formula & symmetry & system & theory & remark & result & expt. \\
\hline
Pt4CdInSi & No. 123 & - & DFT (r2SCAN) & - & line resistivity at 8 nm linewidth and 300 K (square cross-section, r2SCAN) 13.0 uOhm cm & - \\
CaBe2Ge2 & I4/mmm & - & DFT (r2SCAN) & - & formation energy -0.29 eV/atom & - \\
BaMnAsF & P4/nmm & - & hybrid DFT (HSE06) & - & computed direct band gap 1.86 eV & - \\
Cs2Ca2W3O12 & No. 198 & - & DFT (r2SCAN) & - & computed energy band gap 5.31 eV & - \\
GeCl2 & No. 60 & - & rev-vdW-DF2 & - & computed energy band gap 2.65 eV & - \\
ZrBeB & No. 187 & - & DFT (r2SCAN) & - & intrinsic resistivity at 300 K 13.4 uOhm cm & - \\
NaAg2PS4 & No. 121 & - & DFT (r2SCAN) & - & magnetic moment 0.00 μB/atom & - \\
Cu3TiS4 & No. 215 & - & DFT-PBEsol & - & average volume per atom 19.4 Å³ per atom & - \\
BaMg2Se2S & Cmc21 & - & hybrid DFT (HSE06) & - & computed energy band gap 3.50 eV & - \\
ScIrH & No. 51 & - & DFT-PBEsol & - & intrinsic resistivity at 300 K 10.9 uOhm cm & - \\
CeZr2O6 & No. 29 & - & DFT-PBEsol & - & minimum principal piezoelectric strain coefficient for a field along the polar axis 0.7 pC/N; max. thickness-shear k² 0.5 %; maximum e31,f 0.63 C/m2; max. harvester FoM e31,f²/ε 1.3 GPa & - \\
Sr3AsP & R-3 & gap: own, wavelength: 589, thickness: 500 & r²SCAN with independent particles and optB88-vdW's gap, at 589 nm & - & refractive index at 589 nm 3.55; birefringence at a wavelength of 589 nm 0.046 & - \\
Sc2ReC3 & No. 194 & - & DFT (r2SCAN) & - & formation energy -0.35 eV/atom & - \\
K2PdBr4 & No. 123 & - & hybrid DFT (HSE06) & - & computed direct band gap 2.59 eV & optical gap 1.82 eV (single crystal, 8 K, optical absorption) \\
NaSbTe2 & No. 43 & - & hybrid DFT (HSE06) & - & magnetic moment 0.00 μB/atom & - \\
Nb3SbS6 & No. 8 & - & hybrid DFT (HSE06) & - & computed energy band gap 0.56 eV & - \\
CsCl-type AgF & - & - & DFT (r2SCAN) & - & average volume per atom 13.2 Å³ per atom & AgF (Fm-3m): volume 14.89 Å³/atom (diffraction) \\
SrCuSeF & P4/nmm & - & r²SCAN+rVV10 & - & average volume per atom 17.8 Å³ per atom & volume 18.25 Å³/atom (diffraction) \\
1T-TaS2 & - & - & DFT (r2SCAN) & - & solar absorptance of a flat surface 55 %; −ε′/ε″ (1550 nm) 3.03; reflectivity R(λ = 1550 nm) 65 %; reflectance contrast between polarisations at 1550 nm 79 points; intermediate principal plasma energy normalized to the largest 1 & - \\
CaB2C2 & No. 140 & - & DFT (r2SCAN) & - & ratio of the largest to the smallest principal lattice thermal conductivity at 300 K calculated with r2SCAN 3.2; lowest directional κ_L at 300 K (r2SCAN) 14.26 W/mK; mean relative phonon linewidth at 300 K (BTE, r2SCAN) 0.5 %; lattice thermal conductivity along the most conductive direction at 300 K (BTE, r2SCAN) 45.28 W/mK; MFP below which phonons contribute 50% of κ_lat at 300 K (r²SCAN, BTE) 27.2 nm; average lattice thermal conductivity κ_L at 300 K without isotope scattering (Boltzmann transport equation, r2SCAN) 39.08 W/mK & - \\
TiNiB & Cmcm & compare: mixture & RPBE & - & volume calculated with the RPBE functional 10.82 Å³ per atom; RPBE formation energy -0.679 eV/atom & - \\
Cd3O2S & No. 36 & - & DFT (r2SCAN) & - & electron band mass 0.13 mₑ & - \\
BiSb3O6 & P1 & - & rev-vdW-DF2 & - & average volume per atom 17.9 Å³ per atom & - \\
NaPbBi2 & No. 123 & - & PBEsol, Reuss's bound at 300 K & - & PBEsol Reuss bulk modulus K_R at 300 K 38 GPa & - \\
Cs3PdF5 & No. 62 & - & DFT (r2SCAN) & - & computed direct band gap 2.37 eV & - \\
NaBiTi2O6 & No. 148 & - & r²SCAN, of the electrons alone, at long wavelengths & - & RI 2.566; optical birefringence 0.123 & NaBiTi2O6 (alloy, R3c): refractive index 2.321 (film, transmission fringes) \\
HfTiCu & I4mm & - & r²SCAN+rVV10 & - & average volume per atom 16.7 Å³ per atom & - \\
Ni3InN & Pm-3m & - & PET-OMAD, quasi-harmonic to first order (on a structure that the potential relaxed and DFT didn't) & - & direction-averaged linear CTE at 300 K (MLIP) 11.4 ppm/°C; average coefficient of linear thermal expansion between 300 and 1000 K from a machine-learned interatomic potential 12.6 ppm/°C; thermodynamic Grüneisen parameter at 300 K computed with a machine-learned interatomic potential 1.99; linear thermal expansion coefficient along the a axis at 300 K from a machine-learning potential 11.4 ppm/°C; α_b (300 K, MLIP) 11.4 ppm/°C; thermal expansion coefficient along the c axis at 300 K from a machine-learned potential 11.4 ppm/°C & - \\
CaBiO2Br & I4mm & - & r²SCAN, for one domain at 0 K & - & absolute c-axis piezoelectric strain coefficient d_33 10.5 pC/N & - \\
Bi3Se4 & No. 166 & - & r²SCAN+rVV10 & - & formation energy -0.34 eV/atom & formation enthalpy -204.5 kJ/mol, or -0.3028 eV/atom (powder, 298 K, EMF of concentration cells) \\
Ba2Mo3Sb3 & No. 187 & - & r²SCAN+rVV10 & - & density ρ 6.93 g/cm^3; cohesion energy 4.46 eV/atom; N(E_F) 0.12 per eV per atom & - \\
Hg3(SCN)2 & No. 12 & - & r²SCAN+D4 & without LO-TO splitting & highest phonon wavenumber at q = 0 (without LO–TO splitting) 2122 cm-1 & - \\